* InAuN₂ (R3̄m): PET-MAD-S 1.6 (machine-learned potential) average volume per atom 12.6 Å³ per atom
* Ba₂CaB₂O₆ (C2/m), -2% (001) biaxial strain: PET-OMAD-S (machine-learned potential) average volume per atom 13.4 Å³ per atom [measured: unstrained Ba2CaB2O6 (C2/m): volume = 13.76 Å³/atom (diffraction)]
* Ag₂PbO₂ (C2/c): WC (remark: doubtful: it relaxed to a cell whose proportions differ from the given one's by over 8%) average volume per atom 17.1 Å³ per atom [measured: volume = 17.30 Å³/atom (diffraction)]
* ordered Sn₀.₇₅Ge₀.₂₅O₂ (Cmmm): GGA-PBEsol average volume per atom 11.5 Å³ per atom
* CaCl₂ (P4₂/mnm), pressure: 1.5 GPa: SCAN average volume per atom 27.1 Å³ per atom [measured: CaCl2 (Pnnm) at ambient pressure: volume = 28.09 Å³/atom (diffraction)]
* KHfAsCl2 (P-6m2): GGA-PBE average volume per atom 30.7 Å³ per atom
* Sc₂MnS₄Cl₂ (I4/mmm): GGA-PBE average volume per atom 28.5 Å³ per atom
* TaGeC₂ (P6₃mc): r²SCAN average volume per atom 13.2 Å³ per atom
* HfWN₂ (P6̄): SevenNet-l3i5 (machine-learned potential) average volume per atom 11.7 Å³ per atom
* CuAu-ordered Ga₀.₅Al₀.₅As: GGA-PBEsol average volume per atom 23.0 Å³ per atom
* Bi₂FeAlO₆ (R3): MACE-MPA-0 (machine-learned potential) (remark: not the ground state) average volume per atom 12.4 Å³ per atom
* LiAc4HgGe2 (R-3m): GGA-PBEsol average volume per atom 29.5 Å³ per atom
* RhCoPtAl₃ (P4mm): PET-OMat-S (machine-learned potential) average volume per atom 13.3 Å³ per atom
* ZrTiSi4 (Amm2): GGA-PBEsol average volume per atom 15.1 Å³ per atom
* AlB₃N₄ (Pmm2): PBE+D3(BJ) average volume per atom 9.9 Å³ per atom
* rock-salt LaAs (Fm3̄m): PET-MAD-S 1.6 (machine-learned potential) average volume per atom 29.1 Å³ per atom [measured: volume = 28.72 Å³/atom (diffraction)]
* InGaP2 (P3m1), -1% uniaxial strain along [0001]: r²SCAN average volume per atom 22.8 Å³ per atom
* RuNi₃GeSi₃ (R3): LDA average volume per atom 11.7 Å³ per atom
* InAl₂ (P3̄m1): GGA-PBEsol average volume per atom 19.6 Å³ per atom
* KY₂AgO₄ (C2/m), -2.4% (010) biaxial strain: PET-MAD-S 1.6 (machine-learned potential) average volume per atom 14.6 Å³ per atom
* AlGaNAs (R3m): GGA-PBE average volume per atom 19.2 Å³ per atom
* WMo₃S₆Se₂ (P3m1), +2% (0001) biaxial strain: PBE+D3(BJ) average volume per atom 18.4 Å³ per atom
* Sr2TiCrO6 (P4/mmm), -2.25% biaxial strain in the (001) plane: GGA-PBE average volume per atom 11.5 Å³ per atom
* CoNi₃Si₈ (Pmmm), +1.5% (001) biaxial strain: GFN1-xTB (tight binding) average volume per atom 14.8 Å³ per atom
* Ca₂Mg₄AsBi₃ (Cm), +1.2% axial strain in the [001] direction: MACE-MPA-0 (machine-learned potential) average volume per atom 29.0 Å³ per atom
* PtSi (Fm-3m): LDA average volume per atom 15.4 Å³ per atom [measured: PtSi (Pnma): volume = 14.95 Å³/atom (diffraction)]
* Ti₂P₄Se (P6̄m2): GGA-PBEsol average volume per atom 22.1 Å³ per atom
* TlCdI₃ (Cmcm): WC average volume per atom 35.6 Å³ per atom
* LiNiAl₂ (Fm3̄m): PET-OMAD-S (machine-learned potential) average volume per atom 12.4 Å³ per atom
* corundum-type Ti2O3 (R-3c), -0.5% biaxial strain in the (10-10) plane: LDA average volume per atom 9.9 Å³ per atom [measured: unstrained Ti2O3 (R-3c): volume = 10.53 Å³/atom (diffraction)]
* GeSiO4 (P63mc): r2SCAN+rVV10 average volume per atom 18.7 Å³ per atom
* 4H-SiC (P6₃mc): r²SCAN average volume per atom 10.4 Å³ per atom [measured: SiC (51-layer polytype, R3m): volume = 10.34 Å³/atom (diffraction)]